Simulation summary

* Cu1 V1 Zr1 (Imma), cell parameters taken from ZrVIr: r2SCAN meta-GGA computed band gap 0.00 eV
* Be2Cd3Se5 (R3m), on the lattice of Be2Zn3Se5: DD-r²SCANH computed band gap 2.75 eV
* ZrTiSe2Te2 (P2/m): HSE06+D3(BJ) computed band gap 0.00 eV
* Cu1 Sb1 Sr1 (P$\bar{6}$m2), cell parameters taken from SrPtSb: DFT-LDA computed band gap 0.00 eV
* NaY2AgSe4 (P2/m), -1% uniaxial strain along [010]: rev-vdW-DF2 computed band gap 1.50 eV
* ordered Sr$_{0.5}$Ca$_{1.5}$Mg$_{3}$Ga (R3m): rMS-RPBEl computed band gap 0.00 eV
* In2PAs (P3m1): DFT (PBEsol) (remark: doubtful: the gap is so narrow that the bands may be crossed or inverted) computed band gap 0.04 eV
* NbTiMo4 (P3m1): DFT (PBEsol) computed band gap 0.00 eV
* TaAsO5 (P4/nmm), -3.6% uniaxial strain along [110]: r²SCAN+rVV10 computed band gap 4.36 eV
* Cr2 Fe1 S4 (C2/m): r2SCAN meta-GGA computed band gap 0.00 eV
* monoclinic HfO2 (P21/c): r²SCANh computed band gap 5.42 eV [expt.: band gap 5.8 eV (monoclinic)]
* IrGe (P213): DFT-LDA computed band gap 0.00 eV [expt.: IrGe (Pnma): band gap 0 eV (a metal, no gap)]
* Cs1 In1 O2 (R$\bar{3}$m), cell parameters taken from RbInO$_{2}$: M06-HF computed band gap 11.14 eV
* CaTiF6 (C2/m): HSE06 hybrid DFT computed band gap 7.13 eV
* YAlN2 (P3m1): GW (G0W0 from PBE) computed band gap 2.64 eV
* Al3 V1 (Pm$\bar{3}$m), at 12 gigapascals: GW (G0W0 from PBEsol) computed band gap 0.00 eV [expt.: Al3 V1 (I4/mmm) at ambient pressure: band gap 0 eV (metallic, no gap)]
* Ga4AlBN6 (R3), -1% uniaxial strain along [0001]: DD-r²SCANH computed band gap 4.78 eV
* La2 Se4 Sn1 (C2/m), cell parameters taken from Y$_{2}$SnSe$_{4}$: HISS+SOC computed band gap 1.22 eV
* CaMg3Ge8 (R-3m): HSE06 hybrid DFT computed band gap 0.00 eV
* Cu1 La1 Sb1 (I4$_{1}$md): DFT (PBEsol) computed band gap 0.00 eV
* Mo1 O8 V2 (Cmm2), -2.25% strain applied along the [010] axis: GW (G0W0 from HSE06) computed band gap 2.84 eV
* Ca1 Ga2 Se2 Te2 (C2): HSE06 hybrid DFT computed band gap 2.70 eV
* Y3Au2In (P4/mmm), -2% biaxial strain in the (100) plane: r2SCAN meta-GGA computed band gap 0.00 eV
* Ba2 Cu1 N1 Ru1 (P4/mmm): HSEsol computed band gap 0.00 eV
* Cu4 Rb1 S3 (P4/mmm): HISS computed band gap 0.00 eV
* ordered Rb$_{0.5}$Na$_{0.5}$ScS$_{2}$ (P$\bar{6}$m2): HSE06 hybrid DFT computed band gap 2.76 eV
* CaBr3 (P-1), on the lattice of SrBr3: evGW0@PBEsol computed band gap 4.02 eV
* ordered Sn$_{0.5}$Ge$_{0.5}$S$_{0.5}$Se$_{0.5}$ (R3m), at 0.5 gigapascals: HSE06 hybrid DFT computed band gap 0.50 eV
* Hf1 Pt3 (Pm$\bar{3}$m), cell parameters taken from TiPt$_{3}$: HSE06 hybrid DFT computed band gap 0.00 eV
* AgSnSb (F-43m), +2.25% uniaxial strain along [001]: PBEsol+D3(BJ) computed band gap 0.00 eV
* ordered Zn$_{0.5}$Mg$_{0.5}$Se$_{0.25}$Te$_{0.75}$ (R3m), +1% strain applied along the [11$\bar{2}$0] axis: r2SCAN meta-GGA computed band gap 2.03 eV
* ordered GaP$_{0.6}$Sb$_{0.4}$ (I$\bar{4}$m2): HSE06 hybrid DFT computed band gap 1.24 eV